Formula & Space group & System & experiment & Functional & Remark & Result \\
\hline
Zr$_2$GeSiTe$_8$ & No. 47 & - & - & PET-OMAD-S (machine-learned potential) & - & lowest Γ-point phonon frequency excluding acoustic modes (imaginary reported as negative) -56.32 cm-1 \\
2H-SiC & P63mc & -1% uniaxial strain along [0001] & unstrained SiC (P63mc): volume 10.34 Å³/atom (diffraction) & GFN1-xTB (tight binding) & - & V/N 11.2 Å^3/atom \\
LiAlS$_2$ & No. 160 & - & - & PBEsol & - & lowest Γ-point phonon frequency excluding acoustic modes (imaginary reported as negative) 81.92 cm-1; average high-frequency dielectric constant 4.572 \\
HfTaNb$_2$N$_4$ & No. 10 & at 2.5 GPa & - & revPBE & - & DOS within ~0.2 eV of E$_F$ 0.372 states/eV per atom \\
CdInAlSe$_4$ & - & 2D form & - & SevenNet-0 (machine-learned potential) & - & E$_f$ -0.62 eV per atom \\
SmSbTe & P4/nmm & +3% biaxial strain in the (110) plane, other dimensions held & - & PBE & - & mean nearest-neighbour distance 3.161 Å; shortest Sm–neighbor distance in the first coordination shell 3.189 Å; distance from samarium to the furthest atom in its first coordination sphere 3.575 Å \\
InGaAlSb$_3$ & No. 156 & - & - & PBE & doubtful & G$_{Hill}$ 22.96 GPa; Young's modulus (Voigt–Reuss–Hill average) 58.37 GPa; elastic stiffness coefficient c$_{11}$ 73.88 GPa; elastic stiffness coefficient c$_{12}$ 31.18 GPa; elastic stiffness coefficient c$_{13}$ 20.63 GPa; elastic stiffness coefficient c$_{33}$ 89.91 GPa \\
zinc-blende AlAs & F-43m & - & volume 22.67 Å³/atom (diffraction) & PBE+D3 & - & V/N 23.2 Å^3/atom \\